First-principles data

With RPBE, we obtain for Li2MgMn3O8 in R-3m a max. atomic spin moment ms of 2.772 Bohr magnetons. Measurements on Li2MgMn3O8 (cation-ordered cubic spinel, P4332) find an ordered moment of 3 μB (powder, for Mn, 1.8 K, SQUID magnetisation isotherm up to 7 T).

Calculations on K2FeTe2O6 in C2/m with PBE+U yield a max. atomic spin moment ms of 3.750 Bohr magnetons.

Calculations on CrF6LiPb in P-31c with r²SCAN yield a max. atomic spin moment ms of 2.870 Bohr magnetons.

Calculations on CrInO3 in Pna2_1 (opposite spins on successive (001) layers) with GGA-PBE yield a max. atomic spin moment ms of 2.378 Bohr magnetons and a total energy with respect to the ferromagnetically initialized calculation of 2.71 meV per Cr atom. Experiment gives CrInO3 (Pnma) an ordered moment of 2.5 μB (for Cr, at 1.5 K, by neutron diffraction, on a polycrystal).

Calculations on MnPb4S2Te3 in C2/m (biaxially strained by +3% in the (001) plane) with GGA-PBEsol yield a max. atomic spin moment ms of 4.221 Bohr magnetons, an E_strain of 12.30 meV per atom and a ⟨σ∥⟩ (tension positive) of 2.270 GPa.

With GGA-PBE, we obtain for rutile F2Fe a max. atomic spin moment ms of 3.603 Bohr magnetons. As measured, it has an ordered moment of 4 μB (for Fe, 23 K).

Calculations on a sheet of CrCl3 with PBEsol+U yield a max. atomic spin moment ms of 2.857 Bohr magnetons.

Calculations on Na8Ni5O10 in Cm with r²SCAN yield a max. atomic spin moment ms of 0.520 Bohr magnetons.

With HSE, we obtain for Na2NiO4Ti in P2/m (biaxially strained by +1.5% in the (100) plane) a max. atomic spin moment ms of 1.696 Bohr magnetons.

Calculations on CoLiNbO4 in P4_322 with HSE03 yield a max. atomic spin moment ms of 2.590 Bohr magnetons.

With GGA-PBE, we obtain for Li8O6V in R-3 a max. atomic spin moment ms of 0.982 Bohr magnetons.

Calculations on BaMnSb2 in I4/mmm with PBE0 yield a max. atomic spin moment ms of 4.295 Bohr magnetons. Measurements on it find an ordered moment of 3.95 μB (for Mn, at 4 K, by neutron diffraction, on a single crystal).

With LDA, we obtain for CoMgO2 in Pmmm (biaxially strained by +2% in the (100) plane) a max. atomic spin moment ms of 2.235 Bohr magnetons, an E_strain of 7.861 meV per atom and a ⟨σ∥⟩ (tension positive) of 7.605 GPa.

With GGA-PBEsol, we obtain for Co4CrFeGe2 in R-3m a max. atomic spin moment ms of 2.827 Bohr magnetons.

With LDA, we obtain for HfO8Ti2V in Pm (+2.4% [100] uniaxial strain) a max. atomic spin moment ms of 0.934 Bohr magnetons.

With r²SCAN, we obtain for Ruddlesden-Popper MnO4Sr2 a max. atomic spin moment ms of 2.732 Bohr magnetons. Measurements on MnO4Sr2 (I4/mmm) find an ordered moment of 2.42 μB (K2NiF4 type, for Mn, along c, neutron diffraction).